Simulation summary

r2SCANh gives CsCl-type RbBr (+2.25% uniaxial strain along [110]) a calculated smallest valence-to-conduction band gap at the same k-point of 5.707 eV. As measured, unstrained RbBr (rocksalt, Fm-3m) has a band gap of 7.4 eV.

HSE06@PBE gives Al3PAs2 (Cmc21) a calculated VBM–CBM gap of 2.46 eV.

MACE-MPA-0 (machine-learned potential) gives Mn2Co3Pt3 (P-4m2) a lowest Γ-point phonon frequency excluding acoustic modes (imaginary reported as negative) of 88.02 cm⁻¹.

DFT-LDA predicts that B2 ScCu (Pm-3m) has a N(E) within ~0.2 eV of EF of 0.652 states/eV per atom and an average electron speed at the Fermi level of 4.993 10⁵ m/s.

DFT (PBE) gives Mg4ZrN4 (P-43m) (remark: without LO-TO splitting) a highest Γ-point phonon frequency of 646 cm⁻¹.

r2SCAN meta-GGA gives YRe2SiC (Cmcm) (+1.5% uniaxial strain along [001], other dimensions held) a ⟨dNN⟩ of 2.213 Å, a shortest bond length from Si to its first coordination sphere of 2.487 Å and a distance from silicon to the furthest atom in its first coordination sphere of 2.505 Å.

SCAN gives ReSTe (P63mc) (on the lattice of WSTe) a N(E) within ~0.2 eV of EF of 0.724 states/eV per atom.

SCAN predicts that HfZrSe4 (Cmmm) has a cell volume per atom of 26.1 Å3/atom.

r2SCAN meta-GGA predicts that Au3Cu3Sn2 (Amm2) has a formation energy of 0.03 eV atom⁻¹.

SevenNet-0 (machine-learned potential) predicts that Sr2Ca2Bi2O (Imm2) has a lowest Γ-point phonon frequency excluding acoustic modes (imaginary reported as negative) of 36.39 cm⁻¹.

DFT (PBE) predicts that FeCoNi (P3m1) (+1.2% shear strain between [0001] and [1-100]) has a magnetization M of 1.60 Bohr magnetons per atom. Experiment gives unstrained Fe0.333Co0.333Ni0.333 (alloy, Fm-3m) a saturation moment per atom of 1.702 μB (5 K, SQUID magnetometry).

DFT (PBE) predicts that Ba4PbZr5O15 (Cmmm) has a cell volume per atom of 15.0 Å3/atom.

PW91 gives Cs2AgGaCl6 (P-3m1) (+2.4% uniaxial strain along [0001]) a calculated VBM–CBM gap of 2.47 eV.

MACE-MPA-0 (machine-learned potential) predicts that α-cristobalite SiO2 (P41212) has an energy relative to the Ima2 phase of -5.99 meV/atom.

DFT (PBEsol) gives Y3Ni13B2 (P6/mmm) (at 4.5 GPa) a magnetization M of 0.05 Bohr magnetons per atom. In the lab, Y3Ni13B2 (phase not stated) at ambient pressure shows a saturation moment per atom of 0.0139 μB (5 K, in 5 T, weak ferromagnetism).

DFT (PBE) predicts that In4Ga3AlN8 (Pm) has a cell length a of 8.007 Å, a lattice constant b of 3.369 Å, a lattice constant c of 8.099 Å, a mass per unit volume of 6.148 g cm⁻³, a ⟨dNN⟩ of 2.018 Å and a lattice angle β of the conventional cell of 93.52 deg.

DFT (PBE) predicts that WReS2Se2 (P3m1) has a calculated VBM–CBM gap of 0.00 eV.

DFT (PBEsol) predicts that W2TiMoO8 (Cm) has a cell volume per atom of 10.8 Å3/atom.

DFT (PBEsol) predicts that ZrTi3Se8 (P-4m2) (-1% biaxial strain in the (100) plane) has a N(E) within ~0.4 eV of EF of 0.435 states/eV per atom, an E_strained − E_unstrained of 2.126 meV/atom and a direction-averaged in-plane stress σip (positive for tension) of -1.395 GPa.

DFT (PBEsol) predicts that AlScO3 (Pnma) has a calculated smallest valence-to-conduction band gap at the same k-point of 3.444 eV.

SCAN gives BaPbTi2O6 (P4mm) (remark: doubtful: it includes the strain energy of another functional's geometry) a formation energy of -3.02 eV atom⁻¹.

r2SCAN meta-GGA predicts that Cu2AlGaO4 (P-3m1) has a cell volume per atom of 10.4 Å3/atom.

GW (G0W0 from LDA) predicts that Na3Cl2I (P-3m1) (+2.4% biaxial strain in the (0001) plane) has a calculated smallest valence-to-conduction band gap at the same k-point of 5.166 eV.

DFT (PBEsol) gives GeSiC2 (P3m1) a mass per unit volume of 4.664 g cm⁻³, a ⟨dNN⟩ of 1.909 Å, a cell length a of 3.147 Å, a lattice constant c of 5.179 Å and a mean bond length between the Ge site and its 4 nearest neighbours of 1.957 Å.

DFT (PBE) gives H2InTiO4 (Pm) a magnetization M of 0.12 Bohr magnetons per atom.

DFT-LDA gives GaBNP (P-6m2) a calculated VBM–CBM gap of 0.69 eV.

DFT-LDA gives MnFe2Al (R-3m) (+2% biaxial strain in the (11-20) plane, other dimensions held) a calculated VBM–CBM gap of 0.00 eV.

BLYP gives Pd3Co3Si2 (Pmmm) a cell volume per atom of 13.5 Å3/atom.

DFT (PBE) gives CdHgSTe (P4/mmm) (at 4.5 GPa) a cell volume per atom of 23.6 Å3/atom.

DFT (PBEsol) predicts that MoSi4C5 (P3m1) has a cell volume per atom of 10.9 Å3/atom.

DFT (PBEsol) predicts that alpha-Si3N4 (+3% biaxial strain in the (0001) plane) has a calculated VBM–CBM gap of 3.95 eV. Experiment gives unstrained Si3N4 (P31c) an optical gap of 5.6 eV (powder, diffuse reflectance edge).

PBE+D3(BJ) predicts that Nb4S6SeTe (P3m1) has a cell volume per atom of 19.8 Å3/atom.